Simulation summary

rock-salt ZrN in Fm-3m was studied in DFT (r2SCAN), where its electrical resistivity at 300 K equals 14 micro-ohm cm. Measurements on it find a resistivity of 21 μΩ cm (fcc).
Within DFT (r2SCAN), SiGe4C in P3m1 (at 1.5 GPa) is found to have a lowest ω_opt(Γ) (< 0 if imaginary) of 68.71 cm-1.
Within DFT (r2SCAN), Si3GeO8 in P-4 is found to have a V/N of 15 Å3/atom.
1T-platinum ditelluride (+0.75% shear strain between [1-100] and [11-20]) was studied in hybrid DFT (HSE06), where its lowest ω_opt(Γ) (< 0 if imaginary) equals 115.5 cm-1.
Within DFT (PBEsol), Ti4WCo3 in P4/mmm, No. 123 is found to have a formation enthalpy of -0.3 eV atom⁻¹.
Sc3MoRu2 in P4/mmm, No. 123 was studied in RPA@r²SCAN, where its formation enthalpy equals -0.2 eV atom⁻¹.
Within DFT (r2SCAN), K2BaMo2O8 in R-3m, No. 166 (-1% uniaxial strain along [1-100]) is found to have an elastic strain energy of 0.217 meV atom⁻¹ and a stress along the uniaxial loading direction (positive for tension) of -0.393 GPa.
La3Au3BiSbPH3 in R3, No. 146 was studied in DFT (PBEsol), where its mh* (harmonic average over directions) equals 0.203 m_0, its G_Hill equals 42.06 GPa, its E_VRH equals 107.4 GPa, its elastic stiffness constant C11 equals 160.3 GPa, its elastic stiffness constant C12 equals 61.73 GPa and its elastic stiffness constant C13 equals 49.75 GPa.
WMoSi4C6 in P3m1, No. 156 was studied in MACE-MPA-0 (machine-learned potential), where its elastic stiffness constant C44 equals 93.68 GPa, its Poisson's ratio (Voigt–Reuss–Hill average) equals 0.251, its vL (polycrystal) equals 7.632 km s⁻¹, its polycrystalline transverse sound velocity equals 4.404 km s⁻¹ and its Debye temperature ΘD from the average sound velocity equals 650.0 K.
Within DFT (PBEsol), Ba2IrBiO6 in P-1, No. 2 is found to have an average DOS within approximately ±0.2 eV of the Fermi level of 0.459 states/eV per atom, a spin polarization around the Fermi energy of -71.88 % and a maximum site-projected spin moment of 0.913 μ_B.
MgSnSeO6 in P312 was studied in DFT (PBEsol) (remark: without LO-TO splitting), where its highest phonon wavenumber at q = 0 (without LO–TO splitting) equals 651 cm-1.
Within MACE-MPA-0 (machine-learned potential), MnCo5Pt2 in I4/mmm, No. 139 is found to have a V/N of 13 Å3/atom.
Within DFT (PBEsol), In4AlP4As in Imm2, No. 44 is found to have a V/N of 25 Å3/atom.
Within hybrid DFT (HSE06), MnSiO3 in R-3 (+0.8% biaxial strain in the (0001) plane) is found to have a lowest ω_opt(Γ) (< 0 if imaginary) of 171.5 cm-1.
orthorhombic magnesium silicon nitride in Pna21, No. 33 (+1.6% biaxial strain in the (001) plane) was studied in PET-OMAD-S (machine-learned potential), where its V/N equals 11 Å3/atom.
Within DFT (PBEsol), Mn3Pt2 in P4/mmm, No. 123 (remark: not the ground state; doubtful) is found to have a lowest ω_opt(Γ) (< 0 if imaginary) of 50.50 cm-1.
Within DFT (r2SCAN), KLi2F3 in Immm, No. 71 (remark: without LO-TO splitting) is found to have a highest phonon wavenumber at q = 0 (without LO–TO splitting) of 490 cm-1.
Within HISS, Mg2Sc2N2SO in I4/mmm is found to have an effective mass of electrons of 0.35 m_0.
Within DFT (PBEsol), Pr2Zn2Al4SiGe in Amm2, No. 38 is found to have a formation enthalpy of -0.4 eV atom⁻¹.
Within DFT (r2SCAN), LaScOs in P4/nmm is found to have a mass density of 8.857 g/cm³, an a of 4.586 angstrom and a mean Os-site bond distance (CN = 5) of 2.729 angstrom.
Within optPBE-vdW, ordered Rb0.5K1.5O in P-4m2, No. 115 is found to have an effective mass of electrons of 0.37 m_0.
Within DFT (PBEsol), Zr4GaC2S in P-6m2, No. 187 is found to have an average DOS within approximately ±0.2 eV of the Fermi level of 0.279 states/eV per atom, a G_Hill of 109.7 GPa, an E_VRH of 265.9 GPa, an elastic stiffness constant C11 of 301.2 GPa, an elastic stiffness constant C12 of 77.29 GPa and an elastic stiffness constant C13 of 89.57 GPa.
Within DFT (PBEsol), LaY2ZrO in P4/mmm is found to have an elastic stiffness constant C33 of 125.7 GPa, an elastic stiffness constant C44 of 52.07 GPa, an unscreened plasma energy averaged over polarisation directions of 3.614 eV, a free-carrier plasma energy in the ab plane of 3.512 eV, an unscreened plasma frequency along c of 3.811 eV and a direction-averaged ρλ of 14.47 10⁻¹⁶ Ω m².
Within hybrid DFT (HSE06), Au2WS4 in I-42m, No. 121 (on the lattice of Ag2WS4) is found to have a calculated minimum vertical band gap of 2.023 eV.
RbIrTe2 in P63/mmc, No. 194 was studied in DSH, where its calculated minimum vertical band gap equals 1.668 eV.
RbCsS in F-43m, No. 216 was studied in DFT (PBEsol) (remark: doubtful), where its mh* (harmonic average over directions) equals 2.118 m_0.
YScN2 in Cmmm was studied in DFT (r2SCAN), where its effective mass of electrons equals 0.22 m_0.
silver metaborate in Cc, No. 9 was studied in MACE-MPA-0 (machine-learned potential) (remark: doubtful: it relaxed to a cell whose proportions differ from the given one's by over 8%), where its incompressibility equals 27 GPa.
Mn2CoSn in F-43m, No. 216 was studied in hybrid DFT (HSE06) (remark: without LO-TO splitting), where its highest phonon wavenumber at q = 0 (without LO–TO splitting) equals 239 cm-1.
Within hybrid DFT (HSE06), BaSrMo2O8 in Pm (+0.8% biaxial strain in the (100) plane) is found to have a calculated band gap of 5.6 eV. When BaSrMo2O8 (alloy, I41/a) is measured, the band gap is 4.71 eV (nanostructure, UV-visible absorption).
LiClF2 in P63/mmc, No. 194 was studied in DFT (r2SCAN), where its mh* (harmonic average over directions) equals 1.401 m_0.
NiSnGe in F-43m was studied in HISS (remark: doubtful), where its average DOS within approximately ±0.4 eV of the Fermi level equals 0.239 states/eV per atom.